Calculated properties

Within r2SCAN+rVV10, rhombohedral RaPb2(CO3)2F2 (R-3m, no. 166) is found to have a Pb 6s orbital occupancy per atom of 1.9, an occupied Pb 6s band centre relative to the VBM of -4.86 eV, a Pb 6p orbital occupancy per atom of 0.9, an occupied Pb 6p band centre relative to the VBM of -3.33 eV, a C 2p orbital occupancy per atom of 1.4 and an occupied C 2p band centre relative to the VBM of -5.79 eV.
Within r²SCAN, hexagonal Ti6CoAs2 (P-62m, no. 189) is found to have a ⟨V_Bader⟩(Ti) of 11.9 Å³, a ⟨V_Bader⟩(Co) of 20.9 Å³ and a ⟨V_Bader⟩(As) of 23.4 Å³.
Within r2SCAN shifted to the HSE06 gap, cubic K2ThTeO6 (Fm-3m, no. 225) is found to have a direct optical absorption onset E_onset at 10 μm⁻¹ of 5.99 eV, an α_direct at λ = 589 nm of 0.00 per μm and a photovoltaic efficiency limit of a 0.5 μm film from direct optical transitions of 0.0 %.
Within r²SCAN, Ac3Ta2N5S2 (I4/mmm) is found to have a valence-band hole effective mass within the ab plane of 0.77 m0.
Within r2SCAN+U, triclinic Np3CmO8 (P-1, no. 2) is found to have an average Np Bader charge of 2.62 e, a mean net Bader charge per curium atom of 2.17 e and an average O Bader charge of -1.25 e.
Measurements on Co4B6O13 (I-43m) find a Curie-Weiss temperature of -190 K (fitted above 100 K, from the magnetic susceptibility, on a single crystal). cubic Co4B6O13 (I-43m, no. 217) was studied in r2SCAN+U, where its ΘCW equals -74 K.
Within HSE, monoclinic CsZnInCl4 (P21/m, no. 11) is found to have a calculated bandgap energy of 3.7 eV.
monoclinic In2GaF5 (C2/c, no. 15) was studied in r2SCAN+rVV10, where its C11 equals 22.7 GPa, its C12 equals 14.2 GPa, its C13 equals 24.1 GPa, its C22 equals 38.7 GPa, its C23 equals 7.2 GPa and its C33 equals 47.7 GPa.
RbAg2Zn2Br7 (R32) was studied in r2SCAN+rVV10 shifted to the HSE06 gap, where its long-wavelength refractive index equals 1.66, its clamped-ion dielectric permittivity ε(∞) equals 2.75, its refractive index at 589 nm equals 1.69, its long-wavelength refractive-index anisotropy equals 0.077, its Δn at 589 nm equals 0.089 and its reciprocal dispersive power equals 25.
orthorhombic Au8Ga (Immm, no. 71) was studied in r²SCAN, where its modulus of rigidity equals 10.5 GPa, its Young modulus equals 30.6 GPa, its Poisson coefficient equals 0.47, its ρ_calc equals 17.5 g/cm^3, its bulk modulus B equals 146 GPa and its A^U equals 1.6.
orthorhombic LaMgGe (Pnma, no. 62) was studied in r²SCAN, where its atomic volume equals 25 Å³ per atom.
Within r²SCAN, orthorhombic YCu3Te3 (Pnnm, no. 58) is found to have an average electron effective mass of 0.53 m0.